Calculated properties

## Ca2NF (P-3m1, trigonal)
PET-MAD-S 1.6 (machine-learned potential) results
c44: 12.09 GPa
Poisson's ratio (Voigt–Reuss–Hill average): 0.320
vL (polycrystal): 6.072 km/s
shear sound speed (polycrystalline): 3.123 km/s
ΘD (elastic): 417.0 K

## GaIn2S3 (Immm, orthorhombic)
RPBE results
density of states within about 0.2 eV of the Fermi energy: 0.313 states/eV per atom

## ZrMoN2 (P-6m2), at 10 GPa
DFT-PBEsol results
volumetric change: -3.027 %

## zinc-blende AlN
GW (G0W0@PBE) results
theoretical smallest valence-to-conduction band gap at the same k-point: 5.575 eV
experiment: AlN (F-43m): smallest direct gap 5.93 eV (film, spectroscopic ellipsometry)